Calculated properties

Task: estimate the r²SCAN result for monoclinic ordered In0.5Al0.5GaSe3 (No. 8).
Answer: lowest zone-centre optic mode frequency (negative when imaginary) 52.76 1/cm

Q: What does PBEsol give for monoclinic CuInTe2 (No. 8)?
A: The volume per atom is 29.4 Å³/atom.
As measured, CuInTe2 (I-42d) has a volume of 29.33 Å³/atom (diffraction).

Q: What does PBEsol give for tetragonal Sc2VMoGa2 (No. 115)?
A: The density of states within about 0.2 eV of the Fermi energy is 0.983 states/eV per atom and the spin polarization P close to the Fermi level is 11.07 %.

Q: What does MACE-MPA-0 (machine-learned potential) give for orthorhombic ordered MgPb2S2.5Se0.5 (No. 25) (remark: without LO-TO splitting)?
A: The ω_max(Γ) is 306 1/cm.

Q: What does vdW-DF-cx give for Al4SeS3Cl4 (P1) (remark: doubtful)?
A: The effective mass of electrons is 0.52 m₀.

Q: What does MS1 give for orthorhombic CaNiO2 (No. 63)?
A: The calculated E_gap is 0.56 eV.

Task: estimate the optB88-vdW result for orthorhombic W2C (No. 58).
Answer: density of states within about 0.2 eV of the Fermi energy 0.522 states/eV per atom

Q: What does HSE06 give for monoclinic K2SnCd2Te4 (No. 12)?
A: The K_0 is 20 GPa.